Computed values

We ran HSEsol on alpha-As2Te3 [C2/m] and found that its cell length a is 14.403 Å, its b lattice parameter is 3.979 Å, its cell parameter along the c axis is 9.848 Å and its ∠(a, c) is 94.78 deg. Measurements on it find a = 14.342, b = 4.016, c = 9.89 Å (300 K, powder X-ray diffraction, on the paper's own axes).

We ran r2SCAN+rVV10 on mullite-type Bi2Fe4O9 and found that its cell length a is 7.943 Å, its b lattice parameter is 8.415 Å and its cell parameter along the c axis is 5.985 Å. Experiment gives Bi2Fe4O9 (Pbam) a = 7.975, b = 8.441, c = 6.004 Å (orthorhombic Pbam, 200 K, neutron powder diffraction, on the paper's own axes).

We ran LDA on pyrochlore La2Hf2O7 (remark: the highest polar mode's) and found that its zone-center TO phonon frequency is 505 cm⁻¹.

We ran r2SCAN0 on brownmillerite-type Sr2Co2O5 [Ima2, orthorhombic] and found that its B_0 is 125 GPa.

We ran vdW-DF2 on PbVO2(SeO3)F [Pbca, orthorhombic] and found that its E_f is -1.93 eV atom⁻¹.

When Ba2ZnV2O8 [P2_1/c, monoclinic] is calculated with BLYP, the E_f is -2.76 eV atom⁻¹.

We ran DD-RSH-CAM with spin-orbit coupling on Zn2P2S6 [C2/m, monoclinic] (on the r2SCAN+rVV10 structure) and found that its theoretical energy band gap is 3.71 eV. As measured, it has an optical gap of 3.3 eV (taking the gap as direct, at room temperature, from a Tauc plot of absorption, on a single crystal).

We ran vdW-DF2 on celestine (SrSO4) [Pnma] and found that its theoretical energy band gap is 5.67 eV.

We ran PBE+D3 on Ba3V2O8 [R-3m, rhombohedral] (remark: the highest polar mode's) and found that its zone-center TO phonon frequency is 850 cm⁻¹.

When dolerophanite (Cu2O(SO4)) is calculated with HSE06+D3, the cell length a is 9.320 Å, the b lattice parameter is 6.276 Å, the cell parameter along the c axis is 7.580 Å and the ∠(a, c) is 122.08 deg. In experiments on it, a = 9.355, b = 6.312, c = 7.628 Å (monoclinic dolerophanite, C2/m setting, x-ray diffraction, on the paper's own axes).

When USi3 [Pm-3m, cubic] is calculated with LDA, the cell length a is 3.966 Å. As measured, it has a = 4.035 Å (Cu3Au type).

When Mg7Si4O14(OH)2 [C2, monoclinic] is calculated with AM05, the B_0 is 133 GPa. When Mg1.75SiH0.5O4 (alloy, hydrous wadsleyite, Imma) is measured, the bulk modulus is 153 GPa (single crystal, isothermal, K' fixed at 4, high-pressure X-ray diffraction).